r2SCAN gives RaSc2O4 in C2/c, #15 an E_f of -3.5 eV/atom. r2SCAN+U predicts that TlTiVO5 in Pna21, #33 (temperature: 300) has a phonon thermal conductivity in the c direction at 300 K from the BTE with r2SCAN+U force constants of 0.90 W/(m K). HSE06 predicts that Ga4SiO8 in C2/m, #12 has a theoretical direct gap Eg^dir of 4.62 eV and a bandgap calculated with spin–orbit coupling (SOC) of 4.60 eV. Boltzmann equation in PET-MAD, on a structure that the potential relaxed and DFT didn't predicts that CsHf6BI14 in Cmce (temperature: 300) has a relative coherence contribution to the lattice thermal conductivity at 300 K (BTE, machine-learned potential) of 12.62 %, a fractional four-phonon scattering rate Γ4/Γ_tot of heat-carrying phonons at 300 K from the Boltzmann transport equation (BTE) using an ML interatomic potential of 6.9 %, a phonon mean free path at 50% cumulative lattice thermal conductivity at 300 K (BTE, machine-learning potential) of 24.9 nm, a lattice thermal conductivity κa at 300 K (Boltzmann transport, ML potential) of 0.59 W/(m K), a κL along b at 300 K (BTE, MLIP) of 0.32 W/(m K) and a c-axis lattice thermal conductivity at 300 K from the Boltzmann transport equation with a machine-learned potential of 0.55 W/(m K). r2SCAN gives NbBeSi in P63/mmc, #194 a mass density of 5.58 g/cm3, a ΔE vs. competing phases of 60 meV per atom, a cohesive energy per atom of 5.41 eV/atom and a D(EF) of 0.32 per eV per atom. r2SCAN+U predicts that VO(AsO4) in Cc, #9 has a V/N of 12 Å3/atom. Experiment gives VO(AsO4) (P21/c) a volume of 11.92 Å³/atom (298 K, diffraction). r2SCAN+rVV10 gives BeGaAsTe in Pna21, #33 a net magnetic moment μ of 0.0 μ_B/atom. r2SCAN gives Mg4Al2Te7 in C2, #5 an E_f of -0.9 eV/atom.